formula & space group & system & theory & remark & result & measured \\
\hline
ordered Ga1.5Al1.5O4 & P-1 & (10-1)-oriented surface & DFT-r2SCAN & - & surface energy σ 0.91 J/m2 & - \\
Ti2V2C3 & Cmmm & - & anisotropic Eliashberg theory in r2SCAN & - & anisotropic Eliashberg T_c (r2SCAN) 0.0 K & - \\
ordered Cd0.5Zn0.5As2 & F222 & (010)-oriented surface & r2SCAN+rVV10 & - & surface energy σ 0.78 J/m2 & - \\
tin selenide (SnSe) & R3m & carriers: holes, per-atom: 0.1 & DFT-r2SCAN & - & superconducting critical temperature T_c at a hole concentration of 0.1 per atom in r2SCAN 4.3 K; anisotropic T_c at a doping of 0.1 holes per atom (r2SCAN) 4.5 K; r2SCAN electron-phonon coupling constant λ at a doping of 0.1 holes per atom 0.81; logarithmic average phonon frequency ω_log at 0.1 holes per atom in r2SCAN 7.8 meV & - \\
B4O3N2 & P21/m & - & r2SCAN+rVV10 & - & rigidity modulus 65 GPa; modulus of elasticity 159 GPa & - \\
Hf2ReB2 & P4/mbm & - & DFT-PBEsol & - & rigidity modulus 181 GPa; modulus of elasticity 437 GPa & - \\
TaNbS4 & P-6m2 & - & vdW-DF-cx & - & crystal density 5.85 g/cm³; decomposition energy (negative if stable) 10 meV per atom; DOS at E_F 0.84 per eV per atom & - \\
aluminum monotelluride (AlTe) & P63/mmc & temperature: 600, bands: hse06, carriers: holes, doping: 19 & r2SCAN's bands fitted to HSE06's (with spin-orbit coupling) & - & HSE06 band gap of the underlying bands, including spin–orbit coupling 1.03 eV & - \\
Nd2Cd6O9 & P-31m & - & DFT-r2SCAN & - & average volume per atom 16.8 Å3/atom & - \\
PrBiHf2O7 & Ima2 & - & DFT-r2SCAN & 4f moments left out & net magnetization 0.00 μB per atom & - \\
Ga2SiO5 & P-1 & temperature: 600 & DFT-r2SCAN & - & lattice thermal conductivity along the c axis at 600 K (BTE, r2SCAN) 4.33 W m⁻¹ K⁻¹ & - \\
beta-Y2Si2O7 & C2/m & temperature: 300 & Boltzmann equation in the hybrid HSE06 & - & average κ_L at 300 K (HSE06, BTE) 9.49 W m⁻¹ K⁻¹; phonon thermal conductivity κ_ph in the direction where it is lowest, from the Boltzmann equation with HSE06 at 300 K 7.40 W m⁻¹ K⁻¹; κ_ph anisotropy ratio (max/min, 300 K, HSE06-BTE) 1.55; average phonon linewidth-to-frequency ratio at 300 K from the Boltzmann transport equation with HSE06 1.60 %; κ_C/(κ_P + κ_C) at 300 K (phonon BTE, HSE06) 3.01 % & thermal conductivity = 5.4 W/(m K) (295 K) \\